1. PbLa2Te4 [C2/m], (100) surface: r2SCAN+rVV10 ionization potential (IP) 5.03 eV
2. Ba2CuIrO6 [I4/m]: r²SCAN net magnetization 0.00 μ_B/atom
3. AlMo3Nb3Sn [Pmm2], (111) slab: r2SCAN+rVV10 surface energy γ 2.78 J/m^2
4. BaP2SrZn [Cmc2_1], temperature: 900, bands: hse06, doping: 19: Boltzmann transport at a constant relaxation time (r2SCAN's bands fitted to HSE06's, with spin-orbit coupling) thermoelectric power from the band structure alone for 10¹⁹ holes/cm³ at 900 K 460 uV/K, hole inertial (conductivity) effective mass at 900 K for p = 10¹⁹ cm⁻³ 0.78 m_e, p-type complexity factor N_v*K* at 900 K and p = 10¹⁹ cm⁻³ 1.9, maximum p-type power factor at 900 K (τ = 10 fs) 39.6 μW/(cm K²), maximum p-type power factor along the best axis at 900 K (τ = 10 fs) 56.1 μW/(cm K²), best-to-worst-axis S²σ ratio at 900 K, at the hole concentration that maximizes the best-axis S²σ 2.6
5. Al8CoY2 [P4/mmm], (113) slab, no spin: r²SCAN surface energy γ 1.47 J/m^2
6. rutile-type palladium(II) fluoride: HSE06 maximum local moment m_max 1.44 Bohr magnetons, J_s 0.00 T, energy advantage of parallel spin alignment over the best alternative arrangement -75 meV per magnetic atom
7. tungsten sulfoselenide [P-3m1]: r2SCAN+D4 density 8.37 g/cc, energy relative to the most stable decomposition products 11 meV/atom
8. InO2Rb [R-3m]: r²SCAN r2SCAN Boltzmann-transport lattice thermal conductivity κ_l along the best-conducting direction at room temperature 9.25 W/mK
9. CaO6Sr2W [Pmmn]: r²SCAN atomic volume 14.2 Å^3/atom; vs observed: CaO6Sr2W (P21/c): volume 13.84 Å³/atom (293 K, diffraction)
10. CoGa2Hf [I4mm]: r²SCAN formation energy per atom -0.48 eV/atom
11. plagionite (Pb5S17Sb8): r2SCAN+rVV10 bulk modulus B_0 28 GPa
12. ordered Mg0.25Cd0.25Zn0.5S [I-42m]: r2SCANh atomic volume 21.7 Å^3/atom
13. Nb2PdSe6 [C2/m]: G₀W₀@r2SCAN τ_e at 2 eV (G₀W₀) 5.9 fs, electron IMFP at 2 eV (G0W0) 1.3 nm, electron IMFP at 5 eV (G0W0) 0.5 nm, G0W0 hole lifetime at 2 eV 7.5 fs, inelastic mean free path (IMFP) of 2 eV holes from G₀W₀ 1.6 nm
14. Hf2IrNZr [Cmcm]: r²SCAN atomic volume 16.5 Å^3/atom
15. Al4Sb3As [I-42m]: r²SCAN elastic shear modulus 35 GPa, E 88 GPa
16. BiSc3Te2 [R-3m]: r2SCAN+rVV10, with independent particles k (film, λ = 193 nm) 2.07, film RI at 193 nm 1.78